Simulation summary

Calculations on the neutral O(i) defect in rhombohedral ordered Hf0.75Ti0.25Se2 (space group R-3m) (24-atom host supercell, chemical potentials taken from the elemental phases) with rev-vdW-DF2 yield a ΔEf of -2.08 eV.
Calculations on rhombohedral YAu4Zn3 (space group R-3m) with DFT-HSE06 yield a calculated band gap of 0.00 eV.
Calculations on trigonal InAl2NAs2 (11-20) (space group P3m1) (9.6 Å thick film) with DFT-r2SCAN yield an average nearest-neighbor distance of 2.178 Å, a slab thickness between the outermost nuclei of 8.537 Å and a shortest interatomic contact of 1.784 Å.
With DFT-HSE06, we obtain for the neutral Ru(Bi) defect in trigonal Zr6RuBi2 (space group P31m) (calculated in a cell of 27 atoms) a DOS near EF (about ±0.4 eV) of 0.728 states/eV per atom.
Calculations on Sb substituting for Pd in PdTe2 (space group P-3m1) (1 in 9) with DFT-HSE06 (remark: doubtful: it includes the strain energy of another functional's geometry) yield a substitution energy of 1.48 eV.
With HSE06@PBE, we obtain for a sheet of Sn2S3Se (space group Cm) (2 layers) (remark: doubtful) a valence band maximum below the vacuum level of 6.98 eV.
With DFT-PBEsol, we obtain for rhombohedral MnHgTe2 (11-20) (space group R-3m) (7.6 Å thick film) an average nearest-neighbor distance of 2.712 Å, a slab thickness between the outermost nuclei of 6.124 Å and a shortest interatomic contact of 2.544 Å.
With DFT-HSE06, we obtain for ε-indium monoselenide a calculated widest DOS gap near the Fermi level EF of 1.165 eV and a calculated energy gap between occupied and unoccupied states of 1.165 eV. When InSe (P-6m2) is measured, the band gap is 1.31 eV (4 K, near-band-edge photoluminescence peak).